Computed values

Within PBE+D3(BJ), Bi2SbTe3 (P3m1, trigonal) is found to have a volume of 32.6 Å³ per atom.

Within GFN1-xTB (tight binding), Sn5Ge3 (P-43m) (-1.2% biaxial strain in the (001) plane) is found to have a volume of 29.3 Å³ per atom.

Within PET-OMat-S (machine-learned potential), Bi2Cu2AgNi3 (Pmm2, orthorhombic) is found to have a volume of 16.2 Å³ per atom.

Within PBE+D3(BJ), Ti3LiSe6 (P-3m1, trigonal) ((0001) biaxial strain, ε = +1.2%) is found to have a volume of 19.7 Å³ per atom.

Janus SnSSe was studied in PBE+D3(BJ), where its volume equals 24.1 Å³ per atom.

Experimentally, unstrained SiC (P63mc) has a volume of 10.34 Å³/atom (diffraction). Within Vashishta (force field), 2H-silicon carbide (P63mc, hexagonal) ((0001) biaxial strain, ε = -0.75%) is found to have a volume of 10.1 Å³ per atom.

Within LDA, Nb2VHfN4 (P2/m, monoclinic) ((100) biaxial strain, ε = +1.6%) is found to have a volume of 10.2 Å³ per atom.

Within LDA, LiPtSc2 (Fm-3m, cubic) is found to have a volume of 16.9 Å³ per atom.

filled skutterudite Fe4LaSb12 was studied in GGA-PBEsol, where its volume equals 21.8 Å³ per atom.

Within GGA-PBEsol, Sn2Si3 (Cm) is found to have a volume of 25.2 Å³ per atom.

Within GGA-PBE, Fe6Cr4PrSi2 (C2/m, monoclinic) is found to have a volume of 13.1 Å³ per atom.

Within PBE+D3(BJ), AlB7N6P2 (Cm) is found to have a volume of 10.8 Å³ per atom.

In experiments on unstrained LuSi2 (P6/mmm), the volume is 16.31 Å³/atom (diffraction). lutetium disilicide (LuSi2) (P6/mmm, hexagonal) ((0001) biaxial strain, ε = +1.5%) was studied in PBE+D3, where its volume equals 18.0 Å³ per atom.

As measured, GaN (P63mc) has a volume of 11.52 Å³/atom (diffraction). zinc-blende gallium(III) nitride was studied in GGA-PBEsol, where its volume equals 11.4 Å³ per atom.

Within PET-OMAD-S (machine-learned potential), AlMo4C3 (P63/mmc, hexagonal) is found to have a volume of 11.7 Å³ per atom.

Within vdW-DF-cx, MnVTa2 (P2/m, monoclinic) ((001) biaxial strain, ε = -2%) is found to have a volume of 14.6 Å³ per atom.